| Formula | Symmetry | System | Theory | Remark | low-frequency dielectric constant | experiment |
|---|---|---|---|---|---|---|
| aluminum orthovanadate (AlVO4) | Cmcm | - | DFT-PBEsol | - | 9 | - |
| AgAlSe4Si | I-4 | - | DFT-PBEsol | - | 9 | - |
| Br5CsMgRb2 | Immm | - | r²SCAN+D3(BJ) | - | 6 | - |
| Ca3MgTe4 | P-43m | - | DFT-PBEsol | - | 7 | - |
| delafossite copper(I) aluminate | R-3m | +0.8% uniaxial strain along [11-20] | DFT (r2SCAN) | - | 9 | unstrained CuAlO2 (R-3m): static permittivity = 5.5 (single crystal, along c, polarized infrared reflectance) |
| barium calcium tungsten oxide (Ba2CaWO6) | C2/m | +2% uniaxial strain along [001], other dimensions held | DFT-PBEsol | - | 30 | - |
| AsCa4P11 | P1 | - | DFT-PBEsol | doubtful | 22 | - |
| Ba4GeO12Sn3 | P1 | - | DFT-PBEsol | - | 12 | - |